Nb4W3 (space group Cm), (010) slab, thickness t = 8.0 Å by hybrid DFT (HSE06) (remark: doubtful: it includes the strain energy of another functional's geometry) → specific surface energy 3.31 J m-2
Na3LiMn2Br4Cl4 (space group Pm) by DFT (PBEsol) → net spin moment 0.71 Bohr magnetons per atom
Ba2In2O5 (space group Ima2), Tl substituting for In (4-fold site), 25% Tl by DFT (LDA) → theoretical widest band gap in the vicinity of the Fermi level 0.621 eV, theoretical ε(lowest unoccupied) − ε(highest occupied) 0.621 eV; vs observed: Ba2In2O5 (Ima2): optical gap 2.94 eV (at an unstated temperature, by diffuse reflectance spectroscopy, on a polycrystal)
Ti4GeN2 (space group Cmcm), In_Ge center, 1 in every 6 substituted by hybrid DFT (HSE06) → density of electronic states g(E) within roughly 0.4 eV on either side of the Fermi level 0.345 states/eV per atom
Ni3Sb (space group I4/mmm), (100) surface, 9.2 Å film by hybrid DFT (HSE06) → E_vac − EF 4.64 eV
Cu2Sb-type manganese aluminum germanide, Hg_Al center, 1 in every 8 substituted by DFT (PBEsol) → density of electronic states g(E) within roughly 0.4 eV on either side of the Fermi level 0.534 states/eV per atom, spin polarization near the Fermi level -29.78 %, net spin magnetization integrated over the cell 15.05 Bohr magnetons, maximum local spin moment 2.014 Bohr magnetons
Hf3Co2Zn3 (space group P31m), N_i (q = 0) center, 24-atom host supercell, chemical potentials taken from the elemental phases by TM (remark: doubtful: it includes the strain energy of another functional's geometry) → energy of formation -0.80 eV
CsCdTlCl6 (space group P312), neutral Cl vacancy, 27-atom cell by mTASK → net spin magnetization integrated over the cell 0.997 Bohr magnetons, maximum local spin moment 0.346 Bohr magnetons
Pb4S7O (space group R3) by MS2 (remark: doubtful: it includes the strain energy of another functional's geometry) → ΔE_mix vs. Pa-3 PbO2 and Pa-3 PbS2 109.7 meV per atom
Mg2HgZn2S5 (space group Cm), neutral Mg vacancy (site 1 of 2), 30-atom cell, from the pure elements by DFT (PBEsol) → energy of formation 5.36 eV
chalcopyrite CuBSe2 (space group I-42d) by r2SCAN+D3(BJ)-ATM → volume 16.7 Å³ per atom
V6Mo5Ir (space group Immm), Ir_Mo (q = 0) center (site 2 of 3), 24-atom host supercell, chemical potentials taken from the elemental phases by MACE-MPA-0 (machine-learned potential) → energy of formation -0.92 eV
gadolinium oxychloride (space group P4/nmm) by hybrid DFT (HSE06) → theoretical energy gap 5.99 eV
Au5ZnSb (space group P4/mmm) by DFT (r2SCAN) → unit-cell edge length a 4.048 Å, cell parameter along the c axis 8.223 Å, ρ 14.45 g/cc, mean nearest-neighbour distance 2.866 Å, mean interatomic distance between zinc and its 12 nearest neighbouring atoms 2.872 Å
GeBiSbTe4, nanosheet by LAK → ionization energy 4.95 eV
LiTaIrAl (space group F-43m), V_Ta (q = 0) center, 32-site supercell by hybrid DFT (HSE06) → theoretical widest band gap in the vicinity of the Fermi level 0.760 eV, theoretical ε(lowest unoccupied) − ε(highest occupied) 0.000 eV
Lu2BiO2, (101)-oriented film, about 7 Å thick, orientation given in the ordered crystal's axes, with scandium in place of the outermost lutetium by HSE12+SOC → theoretical energy gap 0.00 eV
LaRh2 (space group P63/mmc), (10-10) slab, thickness t = 4.6 Å by r2SCAN+SOC → E_vac − EF 2.61 eV
SrHOCl (space group P63mc) by TPSS → theoretical widest band gap in the vicinity of the Fermi level 5.474 eV, theoretical ε(lowest unoccupied) − ε(highest occupied) 5.474 eV
Y2IrNi (space group Amm2), (010) slab, thickness t = 11.6 Å by HSE12 → theoretical energy gap 0.00 eV
Pt3AuZn4 (space group P4/mmm), (110) surface, 10.1 Å film by SevenNet-l3i5 (machine-learned potential) → specific surface energy 1.40 J m-2
aluminum monoxycarbide (space group I-42d), (110) slab, thickness t = 9.4 Å by hybrid DFT (HSE06) → ionization energy 5.53 eV
Nb4GeSe8 (space group F-43m) by DFT (r2SCAN) → volume 22.4 Å³ per atom
Hf2TiPd2Ni2Sb4 (space group P1), Ag_Ni center (site 1 of 2), 1 in every 6 substituted by DFT (r2SCAN) → density of electronic states g(E) within roughly 0.4 eV on either side of the Fermi level 0.383 states/eV per atom